r2SCAN meta-GGA run on cubic YCr₂Al₂₀ (Fd3̄m, cubic) (remark: without LO-TO splitting) finished: highest-frequency Γ mode without LO–TO splitting = 421 cm-1
r2SCAN+rVV10 run on rhombohedral antimony (R3̄m, rhombohedral) (remark: without LO-TO splitting) finished: highest-frequency Γ mode without LO–TO splitting = 153 cm-1 [experiment: highest zone-centre phonon = 149.2 cm⁻¹ (rhombohedral beta-phase (grey arsenic type), Raman spectroscopy)]
r2SCAN meta-GGA run on orthorhombic CrFeP (Pnma, orthorhombic) (remark: without LO-TO splitting) finished: highest-frequency Γ mode without LO–TO splitting = 459 cm-1
r2SCAN+U run on monoclinic RbMnF₄·H₂O (C2/c, monoclinic) (remark: without LO-TO splitting) finished: highest-frequency Γ mode without LO–TO splitting = 3588 cm-1
r2SCAN+rVV10 run on monoclinic palladium disulfide (PdS₂) (C2/m, monoclinic) (remark: without LO-TO splitting) finished: highest-frequency Γ mode without LO–TO splitting = 447 cm-1 [experiment: PdS2 (Pbca): highest zone-centre phonon = 482 cm⁻¹ (film, 10 nm, polarized Raman)]
r2SCAN+rVV10 run on monoclinic Bi₂ZnO₄ (C2/m, monoclinic) (remark: has imaginary modes; without LO-TO splitting) finished: highest-frequency Γ mode without LO–TO splitting = 584 cm-1
r2SCAN meta-GGA run on M'-YTaO4 (P2/c) (remark: without LO-TO splitting) finished: highest-frequency Γ mode without LO–TO splitting = 815 cm-1 [experiment: highest zone-centre phonon = 818 cm⁻¹ (M' (modified monoclinic), powder, Raman-active modes only, Raman spectroscopy)]
r2SCAN+rVV10 run on tetragonal In₅Bi₃ (I4/mcm, tetragonal) (remark: without LO-TO splitting) finished: highest-frequency Γ mode without LO–TO splitting = 105 cm-1